Task: estimate the DFT-PBE result for TbY2FeGe2 (Pnma).
Answer: lattice constant a 11.56 Å, lattice constant b 4.158 Å and lattice constant c 11.24 Å

Q: What does rev-vdW-DF2 give for CrSBr (Pmmn) (-0.8% uniaxial strain along [001])?
A: The lattice constant a is 3.525 Å, the lattice constant b is 4.711 Å, the lattice constant c is 7.914 Å, the density is 4.143 g/cm³, the mean distance to the nearest neighbour is 2.422 Å and the shortest distance from S to its first shell of neighbours is 2.380 Å.
Experiment gives CrSBr (Pmmn) a = 3.513, b = 4.746, c = 7.917 Å (single crystal, 15 K, synchrotron single-crystal X-ray diffraction, on the paper's own axes). Experiment gives unstrained CrSBr (Pmmn) a density of 4.099 g/cm³ (single crystal, 294 K, X-ray density, single-crystal X-ray diffraction).

Q: What does DFT-PBE give for WReO₆ (P4/mmm, No. 123) (external pressure of 3 GPa)?
A: The lattice constant a is 3.798 Å, the lattice constant c is 7.600 Å, the density is 7.060 g/cm³, the mean distance to the nearest neighbour is 1.892 Å, the shortest distance from Re to its first shell of neighbours is 1.880 Å and the longest distance from Re to its first shell of neighbours is 1.899 Å.

Task: estimate the DFT-PBEsol result for SnSi₉ (I4̄m2, No. 119).
Answer: lattice constant a 3.918 Å, lattice constant c 27.75 Å, density 2.896 g/cm³, mean distance to the nearest neighbour 2.383 Å, shortest distance from Si to its first shell of neighbours 2.360 Å and longest distance from Si to its first shell of neighbours 2.536 Å

Q: What does DFT-PBE give for AlB5P6 (Cm) (+0.8% uniaxial strain along [100])?
A: The lattice constant a is 5.823 Å, the lattice constant b is 10.00 Å, the lattice constant c is 5.772 Å, the density is 2.800 g/cm³, the mean distance to the nearest neighbour is 2.004 Å and the shortest distance from P to its first shell of neighbours is 1.956 Å.

Task: estimate the DFT-PBE result for CuAu-ordered Ga₂PAs.
Answer: lattice constant a 3.977 Å, lattice constant c 5.624 Å, density 4.581 g/cm³, mean distance to the nearest neighbour 2.421 Å, shortest distance from As to its first shell of neighbours 2.465 Å and longest distance from As to its first shell of neighbours 2.465 Å

Q: What does DFT (r2SCAN) give for Mo₂Ta₃N₅ (R3̄m, No. 166) (external pressure of 20 GPa)?
A: The lattice constant a is 3.092 Å, the lattice constant c is 36.03 Å, the density is 13.44 g/cm³, the mean distance to the nearest neighbour is 2.136 Å and the mean distance from the Mo site to its 6 nearest neighbours is 2.172 Å.

Q: What does DFT-PBE give for HfTaC₂ (P4/mmm, No. 123) (external pressure of 20 GPa)?
A: The lattice constant a is 3.158 Å, the lattice constant c is 4.448 Å, the density is 14.35 g/cm³, the mean distance to the nearest neighbour is 2.224 Å, the shortest distance from Ta to its first shell of neighbours is 2.224 Å and the longest distance from Ta to its first shell of neighbours is 2.233 Å.
Experimentally, Ta0.5Hf0.5C (alloy, rock salt, Fm-3m) at ambient pressure has a density of 13.6 g/cm³ (X-ray diffraction).

Task: estimate the DFT-PBEsol result for AlBiFe₂O₆ (R3, No. 146) (+1.5% uniaxial deformation along [0001]).
Answer: lattice constant a 5.178 Å, lattice constant c 14.06 Å, density 6.767 g/cm³, mean distance to the nearest neighbour 1.965 Å, shortest distance from O to its first shell of neighbours 1.912 Å and longest distance from O to its first shell of neighbours 2.118 Å

Q: What does DFT (r2SCAN) give for Sc5InN6 (Cmmm) (+1% biaxial strain in the (100) plane)?
A: The lattice constant a is 4.509 Å, the lattice constant b is 13.76 Å, the lattice constant c is 4.581 Å, the density is 4.948 g/cm³, the mean distance to the nearest neighbour is 2.241 Å and the shortest distance from In to its first shell of neighbours is 2.255 Å.

Task: estimate the rev-vdW-DF2 result for Ge3Ga2Te6 (R3m).
Answer: lattice constant a 4.112 Å, lattice constant c 61.41 Å, density 6.220 g/cm³ and mean distance to the nearest neighbour 2.819 Å

Task: estimate the r2SCAN+D3(BJ) result for Sb4SeTe5 (P1) (+2% biaxial strain in the (100) plane).
Answer: lattice constant a 4.203 Å, lattice constant b 7.482 Å, lattice constant c 10.73 Å, density 6.104 g/cm³, mean distance to the nearest neighbour 2.953 Å and shortest distance from Sb to its first shell of neighbours 2.769 Å

Q: What does DFT-PBEsol give for KLaZr2O6 (P4/mmm) (at 2.5 GPa)?
A: The lattice constant a is 4.072 Å, the lattice constant c is 8.274 Å, the density is 5.526 g/cm³, the mean distance to the nearest neighbour is 2.206 Å, the shortest distance from Zr to its first shell of neighbours is 2.051 Å and the longest distance from Zr to its first shell of neighbours is 2.085 Å.

Task: estimate the PBE+D3(BJ) result for TiPtSe₄ (P2/m, No. 10).
Answer: lattice constant a 5.642 Å, lattice constant b 3.644 Å, lattice constant c 6.049 Å, density 7.466 g/cm³, mean distance to the nearest neighbour 2.539 Å and β of the conventional cell 91.62 °

Q: What does PBE+D3(BJ) give for InGa₃TeSe₃ (P3m1, No. 156)?
A: The lattice constant a is 3.906 Å, the lattice constant c is 16.31 Å, the density is 5.304 g/cm³, the mean distance to the nearest neighbour is 2.547 Å, the shortest distance from Te to its first shell of neighbours is 2.775 Å and the longest distance from Te to its first shell of neighbours is 2.775 Å.

Task: estimate the DFT (r2SCAN) result for VW₂MoSi₈ (P2/m, No. 10) ((010) in-plane biaxial strain of -2%).
Answer: lattice constant a 4.415 Å, lattice constant b 4.537 Å, lattice constant c 7.655 Å, density 8.006 g/cm³, mean distance to the nearest neighbour 2.516 Å and shortest distance from V to its first shell of neighbours 2.508 Å

Q: What does DFT-PBE give for rhombohedral KNbO₃ ((0001) in-plane biaxial strain of -1%)?
A: The lattice constant a is 5.671 Å, the lattice constant c is 7.092 Å, the density is 4.540 g/cm³, the mean distance to the nearest neighbour is 2.059 Å and the strain normal to the (0001) plane is 0.492 %.
As measured, unstrained KNbO3 (Amm2) has a density of 4.59 g/cm³ (298 K).

Q: What does DFT-PBE give for La₅Co₃Al₂ (I2₁3, No. 199)?
A: The lattice constant a is 9.801 Å.

Task: estimate the DFT-PBE result for CoNi₂Si₆ (I4/mmm, No. 139) ((110) in-plane biaxial strain of +0.5%).
Answer: lattice constant a 3.823 Å, lattice constant c 16.22 Å, density 4.832 g/cm³, mean distance to the nearest neighbour 2.327 Å, shortest distance from Ni to its first shell of neighbours 2.333 Å and longest distance from Ni to its first shell of neighbours 2.368 Å

Q: What does DFT-PBE give for MgY2Fe2 (P4/mbm)?
A: The lattice constant a is 7.244 Å and the lattice constant c is 4.030 Å.

Q: What does DFT-PBE give for TeSe₅ (C2, No. 5)?
A: The lattice constant a is 7.835 Å, the lattice constant c is 10.42 Å, the density is 4.857 g/cm³, the mean distance to the nearest neighbour is 2.451 Å, the β of the conventional cell is 91.12 ° and the shortest distance from Se to its first shell of neighbours is 2.404 Å.

Task: estimate the DFT-PBE result for GaAlN₂ (Cm, No. 8) ((001) in-plane biaxial strain of +2%).
Answer: lattice constant a 11.88 Å, lattice constant b 3.237 Å, lattice constant c 7.429 Å, density 4.510 g/cm³, mean distance to the nearest neighbour 1.937 Å and shortest distance from Ga to its first shell of neighbours 1.961 Å

Task: estimate the DFT-PBEsol result for β-Sn (I4₁/amd, No. 141) ((001) in-plane biaxial strain of -2%).
Answer: lattice constant a 5.712 Å, lattice constant c 3.199 Å, density 7.554 g/cm³, mean distance to the nearest neighbour 2.966 Å, shortest distance from Sn to its first shell of neighbours 2.966 Å and longest distance from Sn to its first shell of neighbours 3.199 Å
Experiment gives unstrained Sn (white tin, tetragonal, I41/amd) a = 5.831, c = 3.182 Å. Experiment gives unstrained Sn (white, I41/amd) a density of 7298 kg/m³ (293 K).

Task: estimate the DFT-PBE result for MgAg₃ (Cmmm, No. 65).
Answer: lattice constant a 6.059 Å, lattice constant b 7.601 Å, lattice constant c 3.150 Å, density 7.964 g/cm³ and mean distance to the nearest neighbour 2.896 Å